First-principles data

| Compound | Space group | Case | Theory | Result | experimental value |
|---|---|---|---|---|---|
| orthorhombic tridymite (silicon(IV) oxide) | #20 | ε_biax = +0.8% in the (010) plane | hybrid DFT (HSE06) | calculated band gap 7.35 eV | unstrained SiO2 (phase not stated): band gap = 8.8 eV (approximate value) |
| A15 V3Au | Pm-3n | - | PET-OMat-S (machine-learned potential) | volume 14.5 Å³/atom | V3Au (Pm-3m): volume = 15.57 Å³/atom (diffraction) |